DFT results

Cd3HgS3Se in Amm2 by DFT-PBEsol → bulk modulus 58 GPa
BaTa2O6 in Pbam by HISS → lowest optical phonon at the zone centre (negative if imaginary) 55.54 cm⁻¹
Rb2TeO3 in P321, -1.5% biaxial strain in the (0001) plane by r2SCAN-L → energy relative to the unstrained cell 2.355 meV/atom, mean in-plane stress, positive in tension -0.911 GPa
SrCa3Rh4Sn4 in I4mm by DFT-HSE06 → density of states within about 0.4 eV of the Fermi level 0.480 states/eV per atom, energy of mixing from SrRhSn and CaRhSn in the P4/nmm structure 4.188 meV/atom
Hf6Se5S in P-62m by PET-MAD-S 1.6 (machine-learned potential) → shear modulus (Hill average) 77.91 GPa, Young's modulus (Hill average) 195.2 GPa, highest zone-centre vibration of the computed cell 305.3 cm⁻¹, energy of mixing from HfSe and HfS in the P63/mmc structure 8.61 meV/atom, Poisson's ratio (Hill average) 0.253, longitudinal speed of sound in a polycrystal 4.627 km/s
CsKBe2Br6 in Cm, +0.75% biaxial strain in the (100) plane by MN12-SX → calculated smallest direct gap 4.857 eV
Hf2Ti2P in P-3m1 by LAK → volume 20 Å³ per atom
Nb8Ag in I4/mmm by WC → density of states within about 0.2 eV of the Fermi level 0.985 states/eV per atom
AlSb in F-43m by DFT-HSE06 → calculated band gap 1.8 eV [observed: band gap 1.6 eV (300 K)]
Ag2Ni3Sn2 in R-3m by vdW-DF3-opt2 → calculated band gap 0.0 eV
ScBa2TaO6 in Amm2 by PET-OMAD-S (machine-learned potential) (remark: doubtful) → bulk modulus 150 GPa
In2AlPSb2 in P1 by DFT-HSE06 → volume 30 Å³ per atom
YGa4AlN6 in P3m1 by DFT-HSE06 → calculated smallest direct gap 3.081 eV
Ti2InC MAX phase, -0.75% uniaxial strain along [0001] by PBEsol+DMFT → largest lasting moment of a d shell in the paramagnet 0.035 μB, largest instantaneous moment of a d shell 1.559 μB, mass enhancement of the quasiparticles 1.113
LiSr2NS in P4/mmm, on the lattice of LiCa2NS by DFT (LDA) → density of states within about 0.2 eV of the Fermi level 0.136 states/eV per atom
cubic Na3Sb in Fm-3m, +2.25% biaxial strain in the (001) plane, other dimensions held by PET-MAD-S 1.6 (machine-learned potential) → energy relative to the unstrained cell 3.507 meV/atom, mean in-plane stress, positive in tension 0.915 GPa
BeZn5Se6 in P3m1 by DFT-HSE06 → volume 22 Å³ per atom
In3PAsSb in Cm by DFT-r2SCAN → volume 30 Å³ per atom
BeZn3Se3Te in P3m1 by PET-MAD-S 1.6 (machine-learned potential) → mean lattice thermal conductivity at 300 K 10.54 W/(m K), lattice thermal conductivity across the c axis at 300 K 11.42 W/(m K), lattice thermal conductivity along the c axis at 300 K 8.788 W/(m K), mean lattice thermal conductivity at 300 K with a single isotope of each element 10.95 W/(m K)
rhombohedral Al4C3 in R-3m, -1.5% uniaxial strain along [1-100] by DFT (LDA) → volume 11 Å³ per atom [observed: unstrained Al4C3 (R-3m): volume 11.42 Å³/atom (diffraction)]
Zn3SnS4 in I-42m by DFT-PBEsol → static dielectric constant 13
Sn6SiC in P3m1, +1.5% biaxial strain in the (0001) plane, other dimensions held by DFT-r2SCAN → lowest optical phonon at the zone centre (negative if imaginary) 30.18 cm⁻¹
SrCaRu2Ge2 in P4mm by DFT-HSE06 → volume 22 Å³ per atom
TiMoGeSi3 in C2 by AM05 → density of states within about 0.2 eV of the Fermi level 0.397 states/eV per atom